Simulation summary

| crystal | symmetry | case | theory | remark | result | observed |
|---|---|---|---|---|---|---|
| Pt₄Se₅Te₅Ti | #156 | neutral native Ti interstitial, 45-atom supercell | vdW-DF-C09 | - | electronic density of states near the Fermi level (within about 0.4 eV) 0.466 states/eV per atom; spin polarization ratio near the Fermi energy 5.73 %; total spin magnetic moment of the cell 1.093 μ_B; maximum site-projected spin moment 0.485 μ_B | - |
| AuN₂SiTi₄ | #187 | substitutional In impurity at the Si site, 1 out of 4 | PBEsol | - | electronic density of states near the Fermi level (within about 0.4 eV) 0.477 states/eV per atom | - |
| Co₃Cu₂Y | #191 | - | HSE06 | - | electronic density of states near the Fermi level (within about 0.4 eV) 0.295 states/eV per atom; spin polarization ratio near the Fermi energy 3.21 %; maximum site-projected spin moment 1.834 μ_B | - |
| Cu₂Se₄Si | #121 | neutral vacancy on the Cu sublattice, 35-atom supercell | LDA | - | electronic density of states near the Fermi level (within about 0.4 eV) 0.725 states/eV per atom | - |
| Heusler-type Mn₃Si | - | - | vdW-DF2 | - | electronic density of states near the Fermi level (within about 0.4 eV) 1.046 states/eV per atom; spin polarization ratio near the Fermi energy 54.93 %; maximum site-projected spin moment 1.959 μ_B | ordered moment 1.72 μB (for Mn, the larger of two Mn sites' moments, at a low temperature, by neutron diffraction, on a single crystal) |
| Y3Cu7Zn2 | C2/m | Ta substituting for Y (16-fold site), 1 in 9 | r2SCAN+SOC | - | electronic density of states near the Fermi level (within about 0.4 eV) 0.584 states/eV per atom | - |
| NPdTi₂ | #194 | neutral native Pd interstitial, 32-atom supercell | PBEsol | - | electronic density of states near the Fermi level (within about 0.4 eV) 0.722 states/eV per atom | - |
| Mo₄TaW₂ | #107 | neutral Ta-on-W antisite defect (8-fold site), 35-atom supercell | rev-vdW-DF2 | - | electronic density of states near the Fermi level (within about 0.4 eV) 0.471 states/eV per atom | - |
| SZr₃ | #1 | neutral native S interstitial, 32-atom supercell | r2SCAN+D3(BJ)-ATM | - | electronic density of states near the Fermi level (within about 0.4 eV) 0.707 states/eV per atom | - |
| N₂Ru | #58 | substitutional Bi impurity at the Ru site, 1 out of 8 | r2SCAN+SOC | - | electronic density of states near the Fermi level (within about 0.4 eV) 0.362 states/eV per atom | - |
| La2Au4GaSi3 | C222 | In substituting for Si (4-fold site), 1 in 9 | PBEsol | - | electronic density of states near the Fermi level (within about 0.4 eV) 0.348 states/eV per atom | - |
| GePdTi | #189 | substitutional Nb impurity at the Pd site, 5.56% Nb doping | TASK | - | electronic density of states near the Fermi level (within about 0.4 eV) 0.507 states/eV per atom | - |
| TiTaAl4 | Cmcm | Sc substituting for Ti, 1 in 6 | LAK | - | electronic density of states near the Fermi level (within about 0.4 eV) 0.370 states/eV per atom | - |
| HfN₃NbTa | #156 | neutral vacancy on the Hf sublattice (site 1 of 2), 48-atom supercell | PBEsol | - | electronic density of states near the Fermi level (within about 0.4 eV) 0.250 states/eV per atom | - |
| Cu₃La₂Pd | #69 | neutral vacancy on the Pd sublattice, 36-atom supercell | HSE06 | - | electronic density of states near the Fermi level (within about 0.4 eV) 0.520 states/eV per atom | - |
| Hf2Fe3Sn | P63/mmc | - | mBEEF | - | electronic density of states near the Fermi level (within about 0.4 eV) 0.552 states/eV per atom; spin polarization ratio near the Fermi energy -9.91 %; maximum site-projected spin moment 2.187 μ_B | - |
| cubic BaFeO₃ | #221 | - | r2SCAN | - | electronic density of states near the Fermi level (within about 0.4 eV) 0.160 states/eV per atom; spin polarization ratio near the Fermi energy 36.33 %; maximum site-projected spin moment 3.405 μ_B | - |
| Sc5Ge3 | P63/mcm | Nb substituting for Sc (8-fold site), 5% Nb | PBEsol | - | electronic density of states near the Fermi level (within about 0.4 eV) 0.709 states/eV per atom | - |
| Ni₂Se₄Zn | #141 | neutral native Zn interstitial, 28-atom supercell | r2SCAN | doubtful: a label or description may not fit the structure that was computed | electronic density of states near the Fermi level (within about 0.4 eV) 0.601 states/eV per atom | - |
| AuCu3-type Al₃U | - | substitutional Sn impurity at the Al site, 1 out of 24 | PBEsol | not the ground state | electronic density of states near the Fermi level (within about 0.4 eV) 1.583 states/eV per atom; spin polarization ratio near the Fermi energy 45.17 %; maximum site-projected spin moment 1.748 μ_B | - |
| PdNiZn5 | P4/mmm | neutral Ni vacancy, 28-atom cell | r2SCAN | - | electronic density of states near the Fermi level (within about 0.4 eV) 0.336 states/eV per atom | - |
| Hf₄N₆TiZr | #143 | neutral Zr-on-Hf antisite defect (site 2 of 2), 36-atom supercell | r2SCAN+SOC | - | electronic density of states near the Fermi level (within about 0.4 eV) 0.267 states/eV per atom | - |
| MoRuTaV | #99 | - | TASK | doubtful: the average over energy may be far from the value at the Fermi level itself, and can even change the other way | electronic density of states near the Fermi level (within about 0.4 eV) 0.495 states/eV per atom | - |
| Hf₃N₆Ti₂V | #156 | neutral vacancy on the Ti sublattice (site 2 of 2), 48-atom supercell | r2SCAN | doubtful: the cells may differ in a second way, such as a distortion that only some of them made, so their differences needn't come from the stated change | electronic density of states near the Fermi level (within about 0.4 eV) 0.363 states/eV per atom | - |
| η-carbide-type Ni₂OTi₄ | - | substitutional Cu impurity at the Ni site, 1 out of 8 | HSE06 | - | electronic density of states near the Fermi level (within about 0.4 eV) 0.335 states/eV per atom; spin polarization ratio near the Fermi energy 15.11 %; total spin magnetic moment of the cell 14.07 μ_B; maximum site-projected spin moment 0.636 μ_B | - |
| NbO₆Pb₂Zr | #160 | - | BEEF-vdW | - | electronic density of states near the Fermi level (within about 0.4 eV) 0.388 states/eV per atom | - |
| Sc4AsTe3 | Cmmm | - | LDA | - | electronic density of states near the Fermi level (within about 0.4 eV) 0.597 states/eV per atom | - |
| F₂OSb₂Sr₂Ti₂ | #139 | substitutional Sn impurity at the Sb site, 1 out of 8 | PBEsol | - | electronic density of states near the Fermi level (within about 0.4 eV) 0.344 states/eV per atom | - |
| ordered W₀.₃₇₅Mo₀.₆₂₅ | #99 | substitutional Pb impurity at the Mo site (site 2 of 4), 1 out of 20 | HSE12 | - | electronic density of states near the Fermi level (within about 0.4 eV) 0.330 states/eV per atom | - |
| CoZnZr | #157 | substitutional Au impurity at the Co site (9-fold site), 1 out of 9 | PBEsol | - | electronic density of states near the Fermi level (within about 0.4 eV) 0.822 states/eV per atom; spin polarization ratio near the Fermi energy -2.57 %; maximum site-projected spin moment 0.348 μ_B | - |
| Y6ZrO12 | R-3 | neutral O vacancy (next to 3 Y and 1 Zr), 38-atom cell | PBEsol | - | electronic density of states near the Fermi level (within about 0.4 eV) 0.626 states/eV per atom | - |
| FeCoNi3 | P3m1 | Ga substituting for Ni (site 6 of 6), 16.7% Ga | HSE06 | doubtful: the cell isn't fully relaxed | electronic density of states near the Fermi level (within about 0.4 eV) 0.464 states/eV per atom; spin polarization ratio near the Fermi energy -50.67 %; total spin magnetic moment of the cell 14.38 μ_B; maximum site-projected spin moment 3.342 μ_B | - |